Calculations on zircon-type HoVO$_4$ with PBE yield a ΔE$_f$ of -3.1 eV atom⁻¹.
Experimentally, MnNiSb (F-43m) has a saturation moment per atom of 1.3 μB (half-Heusler, approximate value). Calculations on half-Heusler MnNiSb in F-43m with r2SCAN+D4 yield a magnetization M of 1.3 μB/atom.
Calculations on half-Heusler HfCoSb in F$\bar{4}$3m, #216 with r2SCAN+D3 yield a calculated E$_{gap}$ of 1.3 eV.
Calculations on half-Heusler LiZnP with rev-vdW-DF2 yield a ΔE$_f$ of -0.6 eV atom⁻¹.
Measurements on Tb4GaSbS9 (Aea2) find a band gap of 2.44 eV (orthorhombic). With r2SCAN0, we obtain for Tb4GaSbS9 in Aea2 (remark: 4f levels left out) a calculated E$_g$^dir of 4.11 eV.
Calculations on dhcp La in P6$_3$/mmc, #194 with BEEF-vdW yield a magnetization M of 0.0 μB/atom.
When BaZrO3 (Pm-3m) is measured, the electronic permittivity is 4. Calculations on cubic perovskite BaZrO$_3$ with PBEsol yield a high-frequency dielectric constant of 4.93.
Experimentally, GdNi (Cmcm) has a formation enthalpy of -60.6 kJ/mol (powder, direct synthesis calorimetry). With vdW-DF3-opt2, we obtain for GdNi in Cmcm, #63 a ΔE$_f$ of -0.4 eV atom⁻¹.
When Tl2Hg3Te4 (C2/c) is measured, the volume is 31.42 Å³/atom (293 K, diffraction). Calculations on Tl2Hg3Te4 in C2/c with rVV10 yield a volume per atom of 34 Å3/atom.
With revPBE, we obtain for cubic SrF2 in Fm-3m a calculated E$_g$^dir of 6.96 eV.
As measured, AgGaS2 (I-42d) has a band gap of 2.56 eV. With PBE0, we obtain for chalcopyrite AgGaS2 in I-42d a calculated E$_{gap}$ of 2.9 eV.
Calculations on MgTe2O5 in Pbcn with r2SCAN+D3 yield a ΔE$_f$ of -1.6 eV atom⁻¹.
Measurements on Na3Sn2ClF6 (R-3c) find a band gap of 3.88 eV (UV-vis-NIR diffuse reflectance). Calculations on Na$_3$Sn$_2$ClF$_6$ in R$\bar{3}$c, #167 with vdW-DF3-opt2 yield a calculated E$_{gap}$ of 3.2 eV.
In experiments on TaC (Fm-3m), the shear modulus is 221 GPa, the Young's modulus is 560 GPa, the Poisson's ratio is 0.24 (298 K), the C11 is 550 GPa (B1, single crystal, neutron data) and the C12 is 150 GPa (B1, single crystal, neutron data). With PBEsol, we obtain for B1 TaC an effective isotropic shear modulus μ of 232 GPa, an E$_{iso}$ of 570 GPa, an effective isotropic Poisson ratio of 0.226, an elastic stiffness constant C$_{11}$ of 784 GPa, an elastic stiffness constant C$_{12}$ of 127 GPa and an elastic stiffness constant C$_{13}$ of 127 GPa.
Calculations on Tl$_4$Ta$_2$S$_{11}$ in P$\bar{1}$, #2 with r2SCAN+D4 yield a cell parameter a of 7.859 Å, a cell length b of 8.927 Å, a c-axis lattice parameter of 13.357 Å, a unit cell angle ∠(b, c) of 72.57 °, a β of 88.63 ° and a unit cell angle ∠(a, b) of 85.68 °.
Calculations on cubic RbMnF$_3$ with PBE0 yield a spin moment at the Mn site of 4.28 Bohr magnetons.
Experimentally, C (Fd-3m) has a zone-centre LO phonon of 1332 cm⁻¹ (diamond). With OFR2, we obtain for C in Fd-3m (remark: the same as without the splitting, since it has no polar mode) a highest Γ-point phonon frequency including LO-TO splitting of 1298 cm-1.
As measured, PtPb (P63/mmc) has a formation enthalpy of -69.39 kJ/mol (high-temperature direct synthesis calorimetry). Calculations on hexagonal PtPb with LAK yield a ΔE$_f$ of -0.2 eV atom⁻¹.
Calculations on OsAl$_2$ in I4/mmm, #139 with revPBE+D3 yield a ΔE$_f$ of -0.6 eV atom⁻¹.
In experiments on ZnGeP2 (I-42d), the band gap is 2.2 eV (chalcopyrite, 298 K). With TASK, we obtain for chalcopyrite ZnGeP$_2$ (on the r2SCAN structure) a calculated E$_{gap}$ of 1.8 eV.
When CdSO4 (Pmn21) is measured, the formation enthalpy is -933.5 kJ/mol (298 K). Calculations on α-cadmium sulfate with r2SCAN+D4 yield a ΔE$_f$ of -1.6 eV atom⁻¹.
In experiments on In (I4/mmm), the longitudinal speed of sound is 2.5 km/s, the transverse speed of sound is 710 m/s (A6 (tetragonal)) and the Debye temperature is 109 K (tetragonal, approximate). Calculations on face-centered tetragonal In with vdW-DF2 yield a longitudinal sound velocity of 1.99 km/s, a transverse speed of sound of 0.636 km/s and a Θ$_D$ of 61.9 K.
With revTPSS, we obtain for CeCo3B2 in P6/mmm a ΔE$_f$ of -0.5 eV atom⁻¹.
In the lab, TlSbS2 (P-1) shows a volume of 26.66 Å³/atom (diffraction). Calculations on weissbergite (TlSbS2) in P-1 with r2SCAN+rVV10 yield a volume per atom of 27 Å3/atom.